At the PBEsol level, AlGa4P4As (Imm2) (biaxially strained by -1.6% in the (010) plane) (remark: doubtful) shows a mean clamped-ion dielectric constant of 10.48 and a mean long-wavelength refractive index of 3.237.

At the PBEsol level, Ga6PAs5 (P3m1) shows an elastic stiffness c13 of 29.67 GPa, an elastic stiffness c33 of 160.5 GPa, an elastic stiffness c44 of 35.85 GPa, a Poisson's ratio from the Hill-averaged bulk and shear moduli of 0.244, a HV (empirical estimate) of 6.684 GPa and a longitudinal sound velocity vl (polycrystalline) of 5.045 km/s.

At the PBEsol+SOC level, CdRu2Sc3 (P4/mmm) (remark: doubtful: it includes the strain energy of another functional's geometry) shows a ΔHf of -0.50 eV/atom.

According to HSE06, Ta2TiSi2C5 (P3m1) (-4.5% biaxial strain in the (11-20) plane) has a theoretical electronic band gap of 0.00 eV.

At the r2SCAN+D3(BJ) level, HfZnN2 (I-42d) shows an average electron effective mass of 0.61 m₀.

According to r2SCAN, SnSrS3 (Pnma) has a ΔHf of -1.24 eV/atom.

At the PBEsol level, AlGaTa4C2 (P-6m2) shows a room-temperature resistivity of 16.1 μΩ-cm.

At the HISS level, CrGe4 (Im-3m) shows a lowest ω_opt(Γ) (< 0 if imaginary) of -83.94 cm⁻¹.

At the r2SCAN level, Pt2Cu5Ag (I4/mmm) shows a ρ of 12.81 g/cm^3, an average nearest-neighbour interatomic distance of 2.624 Å, a lattice parameter a of 5.448 Å, a c-axis lattice parameter of 7.126 Å, a mean nearest-neighbour (NN) distance of copper for a coordination number of 12 of 2.657 Å and a mean nearest-neighbour (NN) distance of silver for a coordination number of 12 of 2.657 Å.

According to HISS+SOC, VZrSi (P4/nmm) (remark: without LO-TO splitting) has an ω_max(Γ) of 396 cm⁻¹.

At the LDA level, Ga5P3As2 (C2) shows a mean atomic volume of 20.7 A^3/atom.

According to LDA, FeGeN2 (P63/mmc) (remark: doubtful: it includes the strain energy of another functional's geometry) has a ΔHf of 0.00 eV/atom.

At the PBEsol level, Cd3Mg2Te5 (I-4m2) ([100] axis strained uniaxially by +1.6%) shows a mean atomic volume of 34.0 A^3/atom.

In experiments on ZrCoBi (F-43m), the thermal conductivity is 8.9 W/(m K) (polycrystal, 295 K, less the electrons' part, laser flash). According to r2SCAN, ZrCoBi (F-43m) has an average κL at 300 K of 17.55 W/(m·K) and an isotopically pure lattice thermal conductivity κ_pure at 300 K, averaged over x, y and z of 17.94 W/(m·K).

In the lab, unstrained Co (P63/mmc) shows a volume of 11.08 Å³/atom (diffraction). According to EAM (force field), hcp Co (P6_3/mmc) ([1-100] axis strained uniaxially by +1%) has a mean atomic volume of 11.2 A^3/atom.

At the PET-OMAD-S+D3(BJ) (machine-learned potential) level, Sn3S5Se (P31m) (biaxially strained by -0.75% in the (0001) plane) shows a mean atomic volume of 21.4 A^3/atom.

According to PBEsol, hexagonal Li3Sb (P6_3/mmc) has a lowest ω_opt(Γ) (< 0 if imaginary) of 54.08 cm⁻¹.

According to PBEsol, Al3Ga5Sb8 (P3m1) (remark: doubtful: the gap is so narrow that the bands may be inverted) has a direction-averaged hole mass mh (harmonic mean) of 0.070 m₀.

Measurements on unstrained In2Zn3O6 (lamellar, wurtzite-type ZnO slabs interspersed with InO3 lamella, R-3m) find a band gap of 2.6 eV. At the r2SCAN0 level, In2Zn3O6 (R3m) (biaxially strained by +3% in the (0001) plane) shows a theoretical electronic band gap of 3.23 eV.

At the PET-MAD-S 1.6 (machine-learned potential) level, PtNb2 (I4/mcm) (biaxially strained by +1.6% in the (001) plane) shows a total energy per atom referenced to zero strain of 11.29 meV per atom and a mean in-plane stress (negative in compression) of 6.463 GPa.

At the optPBE-vdW level, Al2Pd (Fm-3m) shows a mean atomic volume of 17.6 A^3/atom.

At the PBEsol level, MgK2GeTe4 (I-42m) (in the K2MgSnTe4 lattice) shows a theoretical electronic band gap of 0.59 eV.

According to PBEsol, SrMgOTe (P63mc) has a direction-averaged hole mass mh (harmonic mean) of 0.450 m₀, a modulus of rigidity (Hill average) of 24.20 GPa, an aggregate Young's modulus Y (VRH) of 62.22 GPa, an elastic stiffness c11 of 81.35 GPa and an elastic stiffness c12 of 37.37 GPa.

At the r2SCAN level, AgEuTeF (P4/nmm) shows a modulus of rigidity (Hill average) of 23.40 GPa, an aggregate Young's modulus Y (VRH) of 61.20 GPa, an elastic stiffness c11 of 93.80 GPa, an elastic stiffness c12 of 32.37 GPa, an elastic stiffness c13 of 41.65 GPa and an elastic stiffness c33 of 63.89 GPa.

Measurements on unstrained Ag2SiS3 (monoclinic, P21/c) find a density of 4.3988 g/cm³ (calculated from X-ray cell). According to r2SCAN, Ag2SiS3 (Cc) ([010] axis strained uniaxially by -3%) has a lattice parameter a of 6.726 Å, a unit-cell parameter b of 11.97 Å, a c-axis lattice parameter of 6.514 Å, a ρ of 4.465 g/cm^3, an average nearest-neighbour interatomic distance of 2.239 Å and a minimum first-shell distance around Ag of 2.494 Å.

According to PBEsol+D3, In4PAs3 (Pm) has a ΔHf of -0.20 eV/atom.

According to HSE06, GePtO4 (I4_1md) has a lattice parameter a of 6.321 Å, a c-axis lattice parameter of 6.010 Å, a ρ of 9.175 g/cm^3 and an average nearest-neighbour interatomic distance of 1.890 Å.

According to HSE06, LaLuNb2O8 (Cm) has a theoretical lowest direct band-gap energy E_dir of 4.549 eV.

Experiment gives unstrained In2O3 (Ia-3) a = 10.118 Å (bulk). Experiment gives unstrained In2O3 (bcc, Ia-3) a density of 7.18 g/cm³. At the r2SCAN level, bixbyite In2O3 (Ia-3) (biaxially strained by +1.5% in the (111) plane) shows a lattice parameter a of 10.21 Å, a ρ of 6.931 g/cm^3, an average nearest-neighbour interatomic distance of 2.147 Å, a minimum first-shell distance around O of 2.123 Å, a longest O bond length in the first coordination shell of 2.250 Å and an εzz (z normal to the (111) plane) of -1.435 %.

According to PBEsol, Al4NPSbAs (I-4) has an elastic stiffness c13 of 71.97 GPa, an elastic stiffness c33 of 119.2 GPa, an elastic stiffness c44 of 63.84 GPa, a Poisson's ratio from the Hill-averaged bulk and shear moduli of 0.283, a longitudinal sound velocity vl (polycrystalline) of 6.369 km/s and a S-wave velocity of the polycrystalline material of 3.504 km/s.

At the PET-OMAD-S+D3(BJ) (machine-learned potential) level, half-Heusler IrTiAs (biaxially strained by +0.5% in the (001) plane) shows a total energy per atom referenced to zero strain of 0.433 meV per atom and a mean in-plane stress (negative in compression) of 0.830 GPa.

According to r2SCAN, ZnHg2Mg3Te6 (P3m1) has an average electron effective mass of 0.08 m₀.